Simulation summary

According to DD-RSH-CAM with spin-orbit coupling, GaSi2O6 (P-1) has a calculated band gap of 9.02 eV.
At the DD-r2SCANH level, T2-Al2C2Mg (P-3m1) shows a calculated band gap of 2.84 eV.
At the anisotropic Eliashberg theory in r2SCAN level, rhombohedral Pr3Pt4 (R-3) shows a superconducting temperature by anisotropic Eliashberg theory in r2SCAN of 0.1 K.
At the derived from Eliashberg theory (on r2SCAN's linear response, with PBEsol's spin-orbit correction) level, PtTe2 (P-3m1) shows a thermodynamic critical field at 0 K of 0 mT.
At the Boltzmann equation in the hybrid HSE06 level, tetragonal GaInTe4Zn (I-4) (temperature: 300) shows a mean lattice thermal conductivity at 300 K by the Boltzmann equation in HSE06 of 4.24 W/(m K), a lattice thermal conductivity in its worst direction at 300 K by the Boltzmann equation in HSE06 of 4.09 W/(m K), a ratio of the best direction's lattice thermal conductivity to the worst's at 300 K by the Boltzmann equation in HSE06 of 1.06, a mean width of the phonons, as a share of their frequency, at 300 K by the Boltzmann equation in HSE06 of 0.90 % and a share of the lattice thermal conductivity that is tunnelling between modes at 300 K by the Boltzmann equation in HSE06 of 1.00 %.
At the DD-RSH-CAM with spin-orbit coupling level, monoclinic strontium aluminate shows a calculated band gap of 8.29 eV. As measured, it has an optical gap of 6.5 eV (onset of fundamental absorption in VUV spectra).
At the HSE06 level, triclinic K4O4Te (P-1) shows a calculated band gap of 3.08 eV.
According to r²SCAN, Mg3TiNi2 (Fd-3m) has a density of 4.09 g/cm³, an energy above competing phases of -27 meV/atom, a cohesive energy of 3.44 eV/atom and a states at Fermi level of 0.43 per eV per atom.
At the r²SCAN level, the (20-21) surface of CaLaZn10 (P6/mmm) shows a surface energy of 1.09 J/m².
At the r²SCAN level, orthorhombic CuPd8Sb2 (Immm) shows a volume of 16.1 Å³ per atom.
According to Boltzmann equation in r2SCAN, with Hg's mass set to 112.4, Mg2HgZn2Se5 (I-4m2) (temperature: 300, mass of: Hg, mass: 112.4) has a mean lattice thermal conductivity at 300 K by the Boltzmann equation in r2SCAN, with one element's mass changed of 2.66 W/(m K), a lattice thermal conductivity in its best direction at 300 K by the Boltzmann equation in r2SCAN, with one element's mass changed of 3.39 W/(m K), a lattice thermal conductivity in its worst direction at 300 K by the Boltzmann equation in r2SCAN, with one element's mass changed of 1.20 W/(m K), a ratio of the best direction's lattice thermal conductivity to the worst's at 300 K by the Boltzmann equation in r2SCAN, with one element's mass changed of 2.82, a mean lattice thermal conductivity with one isotope of each element at 300 K by the Boltzmann equation in r2SCAN, with one element's mass changed of 2.75 W/(m K) and a mean width of the phonons, as a share of their frequency, at 300 K by the Boltzmann equation in r2SCAN, with one element's mass changed of 2.80 %.
At the r²SCAN level, orthorhombic Au2BaSe4Si (I222) shows a lattice thermal conductivity in its best direction at 300 K by the Boltzmann equation in r2SCAN of 1.35 W/(m K).
According to r²SCAN, Y2Ir2Si (C2/c) has a density of 9.94 g/cm³, an energy above competing phases of 23 meV/atom, a cohesive energy of 6.46 eV/atom and a states at Fermi level of 0.67 per eV per atom.
At the LDA level, the (10-17) surface of pilsenite (Bi4Te3) shows a work function of 4.35 eV.
According to PBEsol, monoclinic BiO4Te (Cc) has a magnetic moment of 0.00 μB per atom.
At the HSE06+D3 level, orthorhombic Cs2GeTe4 (Pnma) shows a magnetic moment of 0.00 μB per atom.
At the HSE06 level, tetragonal BaLi2SiTe4 (I-42m) shows a formation energy of -1.04 eV per atom.
According to r²SCAN, CoAsS (P213) has a hole mass in the heaviest direction of 0.57 mₑ, a holes' distance to the next band at their edge of 0.43 eV, a holes' least distance to the next band, among the states near their edge of 0.17 eV and a distance from the holes' edge to the other spin's of 0.00 eV.
According to r2SCAN+U with the gap of HSE06, with independent particles, monoclinic Ga2Mn3O8 (C2/m) has a film's extinction coefficient k at 365 nm of 0.37 and a film's refractive index n at 365 nm of 2.44.
According to r²SCAN, Ta5Ge3B (P63/mcm) has a formation energy of -0.50 eV per atom.
According to r2SCAN with independent particles and r2SCAN+rVV10's gap, at 589 nm, hexagonal AlCDyO (P6_3mc) (gap: own, wavelength: 589, thickness: 500) (remark: 4f levels left out) has a refractive index at 589 nm, if that lies below the direct gap of 2.97 and a birefringence at 589 nm, if that lies below the direct gap of 0.386.
At the r²SCAN level, the (03-1) surface of CdIn3AsTe4 (P1) shows a surface energy of 0.39 J/m².
According to r2SCAN+rVV10, rhombohedral La6O12W (R-3) has a magnetic moment of 0.00 μB per atom.
According to r²SCAN, trigonal Al3NbO14Si2Sr3 (P321) has a density of 4.05 g/cm³, an energy above competing phases of -3 meV/atom and a cohesive energy of 6.40 eV/atom.
According to r2SCAN+rVV10, rhombohedral selenium hexafluoride (R-3) has a shear modulus of 7 GPa and a Young's modulus of 18 GPa.
According to HSE06, trigonal Hg4SSe3 (P3_221) has a calculated band gap of 1.97 eV.
At the HSE06 level, Cu2Ga2Te3S (C2) shows a calculated band gap of 1.42 eV.
At the r²SCAN level, hexagonal Al3RuSi2Y3(10-10) (P-62m) shows a work function of 2.97 eV.
According to r²SCAN, monoclinic MnMo2S4 (C2/m) has a largest atomic moment of 4.15 μB, a magnetisation of 0.00 T and a lead of parallel spins over the best other order of -120 meV per magnetic atom.
At the r2SCAN+rVV10 level, CuSn2Sb3 (P3m1) shows a density of 6.70 g/cm³, an energy above competing phases of 104 meV/atom, a cohesive energy of 3.15 eV/atom and a states at Fermi level of 0.46 per eV per atom.
According to r2SCAN+U, wolframite-type magnesium tungstate has a density of 6.89 g/cm³ and an energy above competing phases of -100 meV/atom. Experimentally, it has a density of 6841 kg/m³.
At the r²SCAN level, orthorhombic Ge4Pd4Tm3 (Immm) shows a width of the hyperbolic range of photon energy of 0.00 eV, a chroma C* of 1, a lightness L* of 73, a redness a* of 0.00, a yellowness b* of 1 and a least plasma energy over polarisations of 2.59 eV.